When LiB2O2N (#119) is calculated with derived from r2SCAN and from AFQMC on cohesion (with the RPA's size correction), the E_coh/V (AFQMC) is 0.910 eV/Å³.
We ran r²SCAN on K2TiS3 (#12) and found that its average volume per atom is 23.8 Å3/atom.
When Ca7Mg (#225) is calculated with r²SCAN, the magnetic moment is 0.00 μB/atom.
When Ti4Mn3Cu (#229) is calculated with r²SCAN, the maximum magnetic moment on an individual atom is 1.90 μ_B, the Js is 0.17 T and the magnitude of the spin polarisation P at the Fermi energy is 64 %.
We ran r2SCAN+D4 on Li3MoBr6 (#160) and found that its maximum magnetic moment on an individual atom is 1.98 μ_B and its Js is 0.00 T.
When zinc aluminum telluride (#36) is calculated with r²SCAN, the formation enthalpy is -0.57 eV atom⁻¹.
When KMgAlH6 (#139) is calculated with r²SCAN, the cohesion energy is 2.44 eV atom⁻¹.
When cesium monoantimonide (#152) is calculated with DD-r2SCANH with spin-orbit coupling, the calculated band-gap energy is 1.73 eV. When CsSb (P212121) is measured, the band gap is 0.8 eV.
We ran r2SCAN+rVV10 on SrAg4Sb2 (R-3m) and found that its average volume per atom is 23.0 Å3/atom. Experiment gives it a volume of 23.19 Å³/atom (295 K, diffraction).
We ran r2SCAN+U on CsCuTiF7 (#63) and found that its formation enthalpy is -3.01 eV atom⁻¹.
When CsLuSe2 (#194) is calculated with r²SCAN, the density ρ is 6.20 g/cc and the cohesion energy is 4.47 eV atom⁻¹.
We ran r2SCAN+rVV10 on Cs2Ni3S4 (#194) and found that its calculated band-gap energy is 1.12 eV.
When Sr2SiS4 (#11) is calculated with HSE06, the calculated band-gap energy is 3.96 eV. In the lab, it shows an optical gap of 4.35 eV (roughly, the onset of absorption, at an unstated temperature, by diffuse reflectance, on a powder).
When K3Fe5S9 (#164) is calculated with r2SCAN+rVV10, the magnetic moment is 0.00 μB/atom.
We ran r²SCAN on SrIn4 (#12) and found that its transport spin polarization (negative if minority spins dominate) is 0.0 %.
We ran DD-r2SCANH with spin-orbit coupling on AgZnSi3P5 (P1) and found that its difference between the lowest direct and fundamental band gaps (E_dir − Eg) in DD-r2SCANH is 0.23 eV.
We ran r2SCAN+rVV10 on AsTe2 (#5) and found that its density ρ is 6.02 g/cc, its formation energy with respect to competing phases is 44 meV atom⁻¹, its cohesion energy is 2.65 eV atom⁻¹ and its N(EF) is 0.44 per eV per atom.
We ran r²SCAN on Sr3MnN3H (#11) and found that its magnetic moment is 0.00 μB/atom.
When Sr3PCl3 (#221) (start: r²SCAN) is calculated with G0W0@r2SCAN, the smallest vertical quasi-particle gap at the G₀W₀ level with an r²SCAN reference is 3.44 eV and the energy difference between the lowest direct and fundamental quasiparticle gaps (G₀W₀, r²SCAN starting point) is 0.00 eV.
We ran PBE on TaMnSi (P-62m) and found that its bulk elastic modulus is 205 GPa.
We ran r²SCAN on FrBa2NpO6 (#4) (without spin polarization) and found that its density ρ is 7.23 g/cc.
When TiP (P63/mmc) is calculated with r²SCAN, the formation enthalpy is -1.31 eV atom⁻¹. Experiment gives it a formation enthalpy of -283 kJ/mol, or -1.47 eV/atom (hexagonal, 298 K).
When silver bismuth ditelluride (#166) is calculated with r²SCAN, the density ρ is 7.99 g/cc and the formation energy with respect to competing phases is 22 meV atom⁻¹. When AgBiTe2 (phase not stated) is measured, the density is 8.14 g/cm³ (X-ray density).
We ran r²SCAN on GdMo6S8 (#148) and found that its formation enthalpy is -1.07 eV atom⁻¹.